Ca3SiO (Pm-3m) by r2SCAN -> volume 21 Å³ per atom [experimental value: Ca3SiO (Pnma): volume = 20.98 Å³/atom (diffraction)]
Ga2PSb (I-42d) by PBEsol -> volume 24 Å³ per atom
Ca₅MgSSe₅ (Cm, No. 8) by PBEsol -> volume 24 Å³ per atom
Pd4Mg3Al (I4/mmm) by PBEsol -> volume 15 Å³ per atom